DFT results

MACE-MPA-0 (machine-learned potential) run on SrTl in Pm-3m, -1.2% biaxial strain in the (001) plane finished: volume = 34.4 Å³ per atom; vs experimental value: unstrained SrTl (Pm-3m): volume = 32.58 Å³/atom (diffraction)
PET-OMat-S (machine-learned potential) run on Re2MoO9 in P4/mmm finished: lowest optical phonon at the zone centre (negative if imaginary) = -61.22 cm⁻¹
PBE0@PBE run on Ga4Al2P5As in #25, under uniaxial strain of -1.5% in the [010] direction finished: computed band gap = 2.61 eV
GGA-PBEsol run on BaCaTi2O6 in #121 (remark: doubtful) finished: hole mass (harmonic mean over directions) = 1.202 m_e
GFN1-xTB (tight binding) run on SnSi7 in P-43m, +0.5% biaxial strain in the (001) plane (remark: without LO-TO splitting) finished: highest zone-center phonon = 437 cm⁻¹
GW (G₀W₀@PBE) run on Ga2AlAs3 in #44, (001)-plane biaxial strain: +2% finished: computed band gap = 1.47 eV
r²SCAN run on HfWN2 in P-6 finished: density = 14.08 g/cm³, mean distance to the nearest neighbour = 2.092 Å, lattice constant a = 5.229 Å, lattice constant c = 5.832 Å, mean distance from the W site to its first shell of neighbours = 2.114 Å
HSE06+D3(BJ) run on Ag3VO4 (silver orthovanadate) in #121 finished: computed band gap = 2.02 eV
DFT-LDA run on HfZrO4 (hafnium zirconate) in #115 finished: computed band gap = 4.15 eV
rev-vdW-DF2 run on Cu3Au-type NiPt3 finished: elastic Debye temperature = 297.5 K
GGA-PBEsol run on rock-salt tin monophosphide finished: density of states within about 0.2 eV of the Fermi level = 0.316 states/eV per atom, mean Fermi velocity = 14.05 10⁵ m/s, Drude plasma energy (mean over directions) = 8.919 eV, resistivity times mean free path, ρλ (mean over directions) = 8.853 10⁻¹⁶ Ω m²
r²SCAN+D4 run on trigonal tellurium in #152, under uniaxial strain of -1% in the [1-100] direction finished: energy relative to the unstrained cell = 0.184 meV/atom, uniaxial stress, positive in tension = -0.174 GPa
PBEsol+D3(BJ) run on β-tritin tetranitride in #176 (remark: doubtful: the gap is so narrow that the bands may be crossed or inverted) finished: computed smallest direct gap = 0.143 eV; vs experimental value: Sn3N4 (γ, spinel, Fd-3m): band gap = 1.6 eV (direct, approximate)
GGA-PBE run on Cd2SSe in #123 finished: volume = 22.3 Å³ per atom
PBE+D3(BJ) run on Al4TeSeS2 in #156 (remark: doubtful) finished: volume = 24.3 Å³ per atom
r²SCAN run on Nb2O5 (diniobium pentoxide) in #139 finished: formation energy = -2.72 eV per atom; vs experimental value: Nb2O5 (phase not stated): formation enthalpy = -1901 kJ/mol (298 K)
PET-MAD-S 1.6 (machine-learned potential) run on Bi2InN3 in #164 (remark: without LO-TO splitting) finished: highest zone-center phonon = 495 cm⁻¹
rev-vdW-DF2 run on Ge2SeTe in #31 (remark: doubtful: the gap is so narrow that the bands may be inverted) finished: hole mass (harmonic mean over directions) = 0.256 m_e
HSE run on In2SeS, sheet finished: computed band gap = 2.72 eV
GGA-PBEsol run on SrBiSe2F, atomically thin sheet finished: mean distance to the nearest neighbour = 2.629 Å, height between the outermost atoms = 11.72 Å, lattice constant a = 4.098 Å, mean distance from the Se site to its first shell of neighbours = 2.879 Å
rev-vdW-DF2 run on B2 HfOs finished: density of states within about 0.2 eV of the Fermi level = 0.140 states/eV per atom
GGA-PBE run on NbWHf2O8 in #8 (remark: doubtful: it includes the strain energy of another functional's geometry) finished: formation energy = -2.85 eV per atom
DFT-LDA run on Rb2TaNbO6 in P4/mmm, on the lattice of K2TaNbO6 finished: computed band gap = 1.61 eV
GGA-PBEsol run on SnO2 (tin(IV) oxide), atomically thin sheet finished: mean distance to the nearest neighbour = 2.100 Å, height between the outermost atoms = 2.011 Å, lattice constant a = 3.192 Å, mean distance from the O site to its 3 nearest neighbours = 2.100 Å
MACE-MPA-0 (machine-learned potential) run on Cd3BeS2Se2 in #156 finished: volume = 24.9 Å³ per atom
DFT-LDA run on Pb2Nb2O7 in #227, (001)-plane biaxial strain: -0.8% (remark: doubtful) finished: hole mass (harmonic mean over directions) = 1.755 m_e
PET-OMAD-S (machine-learned potential) run on PbGe3 in #160 finished: bulk modulus = 48 GPa
r²SCAN run on Mn3Co6Ga2Sb in #164 (remark: doubtful: the average over energy may be far from the value at the Fermi level itself, and can even change the other way) finished: spin polarisation near the Fermi level = 14.99 %
GGA-PBEsol run on SnGeC in #44 finished: computed band gap = 0.00 eV
GGA-PBEsol run on Ca2NbSnO6 in #87 finished: volume = 12.8 Å³ per atom
DFT-LDA run on Ge3SiO8 in #148, (0001)-plane biaxial strain: -2.4% finished: computed band gap = 1.97 eV
DFT-LDA run on WMo2 in #164, uniaxial [0001] strain of +2.4%, laterally clamped finished: density of states within about 0.2 eV of the Fermi level = 0.546 states/eV per atom, mean Fermi velocity = 7.675 10⁵ m/s